We ran GFN1-xTB (tight binding) on 24R-SiC (+0.75% uniaxial strain along [11-20]) and found that its directionally averaged hole effective mass (harmonic mean) is 0.925 mₑ. Measurements on unstrained SiC (phase not stated) find a hole mass of 1 m_e (mean value).
When cotunnite (PbCl2) [Pnma] (+3.6% biaxial strain in the (010) plane) is calculated with DFT (PBEsol), the frequency of the lowest Γ-point optical mode (negative values denote imaginary frequencies) is 15.20 cm⁻¹, the ε<sub>∞</sub> (isotropic average) is 4.964 and the direction-averaged n(0) is 2.228. In the lab, unstrained PbCl2 (Pnma) shows an electronic permittivity of 4.5 (square of refractive index) and a refractive index of 2.217 (293 K).
We ran DFT (PBE) on MnFeGaAs [P2<sub>1</sub>] and found that its N(E) within ~0.2 eV of E<sub>F</sub> is 0.625 states/eV per atom, its spin polarisation of the electronic states near the Fermi level is -57.43 % and its largest atomic spin magnetic moment is 1.873 μ_B.
We ran r2SCAN meta-GGA on CoCuAl [P3m1] and found that its N(E) within ~0.2 eV of E<sub>F</sub> is 0.393 states/eV per atom, its average v<sub>F</sub> is 4.783 10⁵ m/s, its spin polarisation of the electronic states near the Fermi level is -6.65 % and its largest atomic spin magnetic moment is 1.479 μ_B.
We ran revTPSS on NbVN2 [P4/mmm] and found that its N(E) within ~0.2 eV of E<sub>F</sub> is 0.687 states/eV per atom and its average v<sub>F</sub> is 4.818 10⁵ m/s.
We ran PBE+D3(BJ) on WMo3S8 [Imm2] (+1.6% biaxial strain in the (010) plane) (remark: doubtful) and found that its CBM effective mass is 0.64 mₑ.
We ran HSE06@PBE on HfSi<sub>5</sub>N<sub>8</sub> [I-4] (on the lattice of HfGe5N8) and found that its calculated minimum direct band gap is 3.655 eV.
We ran HSE06@PBE on SnSi<sub>4</sub>C<sub>5</sub> [Imm2] (+1% biaxial strain in the (001) plane) and found that its calculated band gap is 1.83 eV.
When CuCdGaO<sub>3</sub> [P3m1] is calculated with SCAN (remark: doubtful: the average over energy may be far from the value at the Fermi level itself, and can even change the other way), the N(E) within ~0.2 eV of E<sub>F</sub> is 0.606 states/eV per atom.
When NaK<sub>3</sub>H<sub>4</sub> [Pmmm] is calculated with DFT-LDA, the CBM effective mass is 0.45 mₑ.
We ran DFT (PBE) on Al<sub>8</sub>P<sub>7</sub>As [Cm] and found that its directionally averaged hole effective mass (harmonic mean) is 0.329 mₑ, its G<sub>VRH</sub> is 46.24 GPa, its E<sub>VRH</sub> is 116.5 GPa, its Poisson's ratio (Voigt–Reuss–Hill average) is 0.260 and its empirical-model Hv is 6.982 GPa.
When CuPb2Sn2 [Ccc2] is calculated with PBEsol+D3(BJ), the N(E) within ~0.2 eV of E<sub>F</sub> is 0.523 states/eV per atom.
We ran WC on IrPtAl<sub>2</sub> [P4/mmm] (+1% biaxial strain in the (001) plane) and found that its calculated band gap is 0.00 eV.
When Ba<sub>2</sub>ZrSnO<sub>6</sub> [Fm-3m] (+1.5% uniaxial strain along [111]) is calculated with rigid-ion Morse (force field), the strain energy is 2.278 meV/atom and the uniaxial tensile stress (negative in compression) is 3.380 GPa.
We ran CHGNet 0.3.0 (machine-learned potential) on spinel FeNi<sub>2</sub>S<sub>4</sub> (-0.75% biaxial strain in the (111) plane) and found that its strain energy is 0.464 meV/atom and its mean in-plane stress σ<sub>∥</sub> (positive = tensile) is -0.738 GPa.
We ran DFT (PBE) on fluorite-type Al<sub>2</sub>Cu and found that its frequency of the lowest Γ-point optical mode (negative values denote imaginary frequencies) is 254.6 cm⁻¹.
When ScBSF<sub>4</sub> [F-43m] is calculated with DFT (PBEsol), the directionally averaged hole effective mass (harmonic mean) is 1.515 mₑ.
When Cs<sub>2</sub>SiP<sub>2</sub> [Ibam] (-0.5% uniaxial strain along [010]) is calculated with DFT (PBE), the calculated band gap is 1.31 eV.
When Hf<sub>3</sub>Ti<sub>2</sub>N<sub>5</sub> [R-3m] (+0.5% uniaxial strain along [11-20]) is calculated with DFT (PBE), the N(E) within ~0.2 eV of E<sub>F</sub> is 0.403 states/eV per atom, the strain energy is 0.338 meV/atom and the uniaxial tensile stress (negative in compression) is 1.848 GPa.
When Na<sub>2</sub>Se<sub>3</sub> [Cmc2<sub>1</sub>] is calculated with DFT (PBEsol), the ΔH<sub>f</sub> is -0.65 eV/atom.
We ran SevenNet-l3i5 (machine-learned potential) on VCr2N3 [R32] and found that its K<sub>0</sub> is 368 GPa.
We ran r2SCAN meta-GGA on LiCuCl2 [R-3m] and found that its calculated band gap is 2.46 eV.
We ran r2SCAN meta-GGA on TiSn<sub>4</sub>S<sub>8</sub>Se<sub>2</sub> [P3m1] (remark: doubtful: it includes the strain energy of another functional's geometry) and found that its ΔH<sub>f</sub> is -0.64 eV/atom.
We ran DFT (PBE) on TaNbN<sub>2</sub> [Pmmn] (at 5 GPa) and found that its unit-cell parameter a is 3.081 Å, its b-axis length is 4.345 Å, its lattice parameter c is 6.359 Å, its density is 11.78 g cm⁻³, its average nearest-neighbor distance ⟨d<sub>NN</sub>⟩ is 2.188 Å and its d<sub>min</sub>(Nb–first shell) is 2.189 Å.
We ran PBE0@PBE on LaLuO<sub>3</sub> [Pnma] (+1% uniaxial strain along [001]) and found that its calculated minimum direct band gap is 8.232 eV. In the lab, LaLuO3 (Pnma) shows an optical gap of 5.6 eV (at an unstated temperature, on a single crystal).
We ran GFN1-xTB (tight binding) on InGa<sub>2</sub>AlP<sub>4</sub> [Pm] (+1.5% biaxial strain in the (010) plane) and found that its strain energy is 4.329 meV/atom and its mean in-plane stress σ<sub>∥</sub> (positive = tensile) is 2.003 GPa.
When PtPdMn<sub>4</sub> [R-3m] is calculated with DFT (PBE) (remark: not the ground state), the net spin moment is 2.84 Bohr magnetons per atom.
When Ga<sub>2</sub>BP<sub>3</sub> [Imm2] is calculated with PBEsol+D3(BJ), the directionally averaged hole effective mass (harmonic mean) is 0.245 mₑ.
When SrTiNi2Bi2 [R3m] (-1.6% biaxial strain in the (0001) plane) is calculated with DFT-LDA, the N(E) within ~0.2 eV of E<sub>F</sub> is 0.352 states/eV per atom.
We ran DFT (PBE) on A15 Mo3Os [Pm-3n] (remark: without LO-TO splitting) and found that its highest Γ-point phonon frequency is 277 cm⁻¹.
We ran LAK on Ni [Im-3m] and found that its N(E) within ~0.2 eV of E<sub>F</sub> is 0.984 states/eV per atom, its average v<sub>F</sub> is 4.362 10⁵ m/s, its spin polarisation of the electronic states near the Fermi level is -72.06 % and its largest atomic spin magnetic moment is 0.666 μ_B. In experiments on Ni (fcc, Fm-3m), the ordered moment is 0.6 μB (for Ni, 0 K, neutron diffraction).
When L10 FeNi is calculated with MEAM (force field), the atomic volume is 11.5 Å3/atom. In the lab, it shows a volume of 11.49 Å³/atom (diffraction).